First-principles data

| Crystal | Space group | System | Method | Remark | Result | expt. |
|---|---|---|---|---|---|---|
| Hf3Se8Te2V2 | #156 | +1.5% uniaxial strain along [1-100] | PBE+D3(BJ) | - | average transverse strain -0.340 % | - |
| Bi4SnTe7 | #164 | +3.6% biaxial strain in the (0001) plane, other dimensions held | rev-vdW-DF2 | - | calculated band gap E_g 0.25 eV | - |
| Al3CoCu2 | #99 | at 1.5 GPa | GGA-PBE | - | atomic volume 13.4 A^3/atom | - |
| Ge2Lu2O5 | #164 | - | r2SCAN meta-GGA | - | direction-averaged hole mass m_h (harmonic mean) 1.571 m_e | - |
| SrTi2HfO6 | P4/mmm | - | GGA-PBEsol | - | heat of formation -2.85 eV per atom | - |
| GeO4Sn | #65 | - | TPSS | - | calculated minimum direct energy gap 0.786 eV | - |
| Ag2Au3In2Si3 | #6 | - | r2SCAN meta-GGA | - | atomic volume 19.2 A^3/atom | - |
| C7Ta5W2 | #166 | at 2.5 GPa | GGA-PBE | - | atomic volume 10.9 A^3/atom | - |
| MgZnO2 | P4mm | - | HSE06@PBE | - | calculated minimum direct energy gap 4.607 eV | MgZnO2 (alloy, P63mc): band gap 4.5 eV (film) |
| Ta6W | #69 | - | DFT-LDA | - | calculated band gap E_g 0.00 eV | - |
| rock-salt BaSe | Fm-3m | - | vdW-DF2 | - | electron band mass 0.39 m_e | - |
| CuAu-I ordered As2GaIn | - | - | GGA-PBEsol | - | K_0 61 GPa | - |
| FeZnO2 | P-6m2 | - | GGA-PBEsol | not the ground state | atomic volume 11.4 A^3/atom | - |
| Cu6GaPb | #25 | - | GGA-PBEsol | - | electronic DOS in a window of about ±0.2 eV centered on the Fermi energy 0.292 states/eV per atom | - |
| orthorhombic germanium monosulfide | #62 | +2% uniaxial strain along [001] | rev-vdW-DF2 | - | atomic volume 21.0 A^3/atom | unstrained GeS (Pnma): volume 20.48 Å³/atom (diffraction) |
| tetragonal lead titanate | #99 | +2% biaxial strain in the (001) plane, other dimensions held | PET-OMat-S (machine-learned potential) | doubtful: it relaxed to a cell whose proportions differ from the given one's by over 8% | ΔE vs. the undeformed cell 8.496 meV/atom; avg. in-plane stress (+ = tension) 4.563 GPa | - |
| Co7Mo3Nb2Zr | #160 | - | r2SCAN meta-GGA | - | magnetic moment 0.90 μ_B/atom | - |
| Mo3S8W | #8 | -1% uniaxial strain along [010] | HSE06@PBE | - | calculated band gap E_g 1.31 eV | - |
| Ge5Si3Sn2 | #119 | - | HSE06 hybrid DFT | - | calculated band gap E_g 0.74 eV | - |
| S2Se2TaW | #156 | -3% biaxial strain in the (0001) plane | PBE+D3(BJ) | - | a-axis length 3.191 angstrom; c 12.46 angstrom; density 8.867 g cm⁻³; nearest-neighbor distance averaged over all atoms 2.461 angstrom; minimum distance from S to its nearest neighbors 2.406 angstrom; longest S bond length in the first coordination shell 2.432 angstrom | - |
| ScNbH2 | Pmmm | - | MACE-MPA-0 (machine-learned potential) | - | minimum optical phonon frequency ω_min at the Γ point (imaginary modes negative) 123.0 cm⁻¹ | - |
| simple cubic bismuth | #221 | - | PBE+D3(BJ) | - | electronic DOS in a window of about ±0.2 eV centered on the Fermi energy 0.564 states/eV per atom; Fermi-surface average of v_F 16.42 10⁵ m/s | - |
| AgHf2 | #65 | - | MS2 | doubtful: it includes the strain energy of another functional's geometry | heat of formation 0.11 eV per atom | - |
| FeLa2MnO6 | #123 | - | CHGNet 0.3.0 (machine-learned potential) | - | atomic volume 12.3 A^3/atom | - |
| SnO2 | P63mc | +3% biaxial strain in the (0001) plane | DFT-LDA | - | calculated minimum direct energy gap 1.122 eV | unstrained SnO2 (rutile, P42/mnm): band gap 3.7 eV (0 K) |
| RbLaHf2O6 | P4/mmm | - | RPBE | - | heat of formation -3.25 eV per atom | - |
| GeSc2SeTe3 | - | two-dimensional crystal, +1% biaxial strain in its plane | LDA+SOC | doubtful | electron work function 4.94 eV | - |
| As3GaInSb | #156 | - | r²SCAN+D3(BJ) | - | electronic DOS in a window of about ±0.2 eV centered on the Fermi energy 0.147 states/eV per atom | - |
| O5TaV | #63 | at 4 GPa | r2SCAN meta-GGA | - | a-axis length 6.898 angstrom; unit cell dimension b 8.719 angstrom; c 6.989 angstrom; density 4.928 g cm⁻³; nearest-neighbor distance averaged over all atoms 1.794 angstrom; minimum distance from O to its nearest neighbors 1.739 angstrom | - |
| CaH4Mg | #11 | -0.75% biaxial strain in the (010) plane | HSE06@PBE | - | calculated minimum direct energy gap 4.236 eV | - |
| KBO2 | Fd-3m | - | GGA-PBEsol | - | density 3.371 g cm⁻³; nearest-neighbor distance averaged over all atoms 1.825 angstrom; a-axis length 6.860 angstrom; avg. NN distance at the B site (4 neighbors) 1.485 angstrom | KBO2 (R-3c): density 2.3 g/cm³ (298 K) |
| Ni7Ru | Fm-3m | - | MACE-MPA-0 (machine-learned potential) | - | minimum optical phonon frequency ω_min at the Γ point (imaginary modes negative) 113.2 cm⁻¹ | - |